Calculated properties

With SOGGA, we obtain for tetragonal Y-Ti-Al compound YTi2Al4 (space group I4/mmm, tetragonal) an atomic volume of 17.9 A^3/atom.
With PBEsol, we obtain for Cu6GaSb (space group Pmm2) an atomic volume of 13.1 A^3/atom.
Calculations on V10CuAu (space group C2/m) with PET-OMat-S (machine-learned potential) yield an atomic volume of 13.7 A^3/atom.
With HSEsol, we obtain for tetragonal CsRb2AsO4 (space group I-42m, tetragonal) an atomic volume of 21.4 A^3/atom.
With r²SCAN, we obtain for cubic platinous sulfide (PtS) (space group Fm-3m, cubic) an atomic volume of 15.8 A^3/atom. In the lab, PtS (P42/mmc) shows a volume of 18.36 Å³/atom (diffraction).
Calculations on orthorhombic dimanganese nitride (Mn2N) (space group Pnnm, orthorhombic) (biaxial ε_∥ = +2%, (001) plane) with r²SCAN yield an atomic volume of 10.3 A^3/atom.
Calculations on hexagonal La-Ti-Zr compound LaTiZr6 (space group P-6m2, hexagonal) with PBEsol yield an atomic volume of 22.8 A^3/atom.
With PBEsol, we obtain for orthorhombic Mo-Pt-Co compound MoPtCo (space group Cmmm, orthorhombic) an atomic volume of 13.4 A^3/atom.
With PBEsol, we obtain for orthorhombic Sr-Ca-Mg-Ag compound SrCaMg2Ag4 (space group Pmm2, orthorhombic) (biaxial ε_∥ = +2.4%, (010) plane) an atomic volume of 24.2 A^3/atom.
With LDA, we obtain for C2N4O4S3 (space group C2/c) (at 1.5 GPa) an atomic volume of 12.8 A^3/atom. Measurements on C2N4O4S3 (C2/c) at ambient pressure find a volume of 15.61 Å³/atom (293 K, diffraction).
With SevenNet-l3i5 (machine-learned potential), we obtain for alpha-GaAgO2 (space group R-3m) an atomic volume of 12.6 A^3/atom. Measurements on GaAgO2 (Pna21) find a volume of 13.59 Å³/atom (293 K, diffraction).
Calculations on tetragonal Ti-Pt-Al compound TiPt2Al5 (space group I4/mmm, tetragonal) ([100] axis strained uniaxially by +1.2%) with HSE06 yield an atomic volume of 15.2 A^3/atom.
Calculations on Ta2CrMn (space group Fm-3m) with SCAN yield an atomic volume of 14.1 A^3/atom.
With PBEsol, we obtain for spinel lithium orthomolybdate an atomic volume of 10.5 A^3/atom. In experiments on Li2MoO4 (R-3), the volume is 13.49 Å³/atom (150 K, diffraction).
Calculations on fct PtFe with PET-OMat-S (machine-learned potential) (remark: not the ground state) yield an atomic volume of 13.0 A^3/atom. As measured, it has a volume of 13.70 Å³/atom (diffraction).
With PBEsol, we obtain for GaAlSTeSe (space group P1) (-1% biaxial strain in the (100) plane) an atomic volume of 25.5 A^3/atom.
With PBEsol, we obtain for NbMnRuGa (space group F-43m) (-4.5% biaxial strain in the (001) plane) an atomic volume of 13.3 A^3/atom.
With r²SCAN, we obtain for PbSnO3 (space group I4/mcm) (+0.75% biaxial strain in the (001) plane) an atomic volume of 13.6 A^3/atom. Measurements on unstrained PbSnO3 (Fd-3m) find a volume of 15.39 Å³/atom (diffraction).
With r²SCAN, we obtain for monoclinic HfSn2TiS8 (hafnium tin titanium sulfide) (space group C2/m, monoclinic) an atomic volume of 22.7 A^3/atom.
Calculations on 3R-silver indium oxide (biaxial ε_∥ = -1%, (11-20) plane) with HSE06 yield an atomic volume of 14.7 A^3/atom. As measured, unstrained AgInO2 (R-3m) has a volume of 14.63 Å³/atom (diffraction).
Calculations on hexagonal Y-Ni compound YNi (space group P6_3/mmc, hexagonal) with HSE06 yield an atomic volume of 20.7 A^3/atom. Experiment gives YNi (Pnma) a volume of 20.34 Å³/atom (diffraction).
With PBEsol, we obtain for orthorhombic Co-Pt-Ni compound Co4PtNi (space group Pmm2, orthorhombic) an atomic volume of 11.3 A^3/atom.
With LDA, we obtain for monoclinic C6H7N3OS (space group P2_1/c, monoclinic) (P = 2 GPa) an atomic volume of 8.7 A^3/atom. Experimentally, C6H7N3OS (P21/c) at ambient pressure has a volume of 10.95 Å³/atom (293 K, diffraction).
With PBEsol, we obtain for cubic V4Co4SiGe3 (space group P-43m, cubic) an atomic volume of 13.3 A^3/atom.